Calculated properties

Cd3Zn3S5Se [P3m1] / Stillinger-Weber (force field) / V/N: 22.7 A^3/atom
zincite (ZnO) / LDA / V/N: 11.4 A^3/atom [experimental value: volume = 11.90 Å³/atom (293 K, diffraction)]
YSc2GaN4 [R-3m], constrained to the YSc2InN4 lattice / PBEsol / elastic stiffness c33: 335.3 GPa / elastic stiffness c44: 56.53 GPa / Poisson's ratio (Voigt–Reuss–Hill average): 0.357 / polycrystalline longitudinal sound velocity: 6.381 km/s / vt (polycrystal): 3.010 km/s / Debye temperature from elastic constants: 436.8 K
NaFeO2 [C2/m], +2.4% equibiaxial strain in (100), other strain components zero / SevenNet-l3i5 (machine-learned potential) / strain energy per atom: 9.852 meV atom⁻¹ / average of the two in-plane principal stresses (tension taken as positive): 5.680 GPa
Ga2AlSb3 [P3m1], -1% (10-10) biaxial strain / r2SCAN / V/N: 28.6 A^3/atom
ordered Sn0.25Si0.75 [Fmm2], +0.75% (010) biaxial strain / PBEsol / strain energy per atom: 1.028 meV atom⁻¹ / average of the two in-plane principal stresses (tension taken as positive): 0.940 GPa
cubic TiAl3 / PBEsol / compression modulus: 113 GPa [experimental value: TiAl3 (tI8, I4/mmm): bulk modulus = 105.6 GPa (polycrystal, average of single-crystal constants)]
Re3VS5Se3 [P3m1] / PBE+D3(BJ) / magnetization M: 0.01 μB per atom
Al2InGaO6 [R3], at 4 GPa / HSE06@PBE / calculated bandgap energy: 5.07 eV
SnCdSe2, sheet, +3% uniaxial strain along a shortest lattice vector, other dimensions held / r2SCAN+D3(BJ) / direction-averaged hole mass mh (harmonic mean): 0.693 m₀ / strain energy per atom: 4.274 meV atom⁻¹ / uniaxial stress as force per unit width (positive for tension): 0.823 N/m
Fe6CoMnNi2 [P4mm] / MACE-MPA-0 (machine-learned potential) / elastic stiffness c44: 113.5 GPa / Poisson's ratio (Voigt–Reuss–Hill average): 0.329 / polycrystalline longitudinal sound velocity: 5.320 km/s / vt (polycrystal): 2.684 km/s / Debye temperature from elastic constants: 397.1 K
NbMoS4 [P-3m1], +0.8% (0001) biaxial strain / PBE+D3(BJ) (remark: doubtful: the average over energy may be far from the value at the Fermi level itself, and can even change the other way) / electronic DOS in a window of about ±0.4 eV centered on the Fermi energy: 0.353 states/eV per atom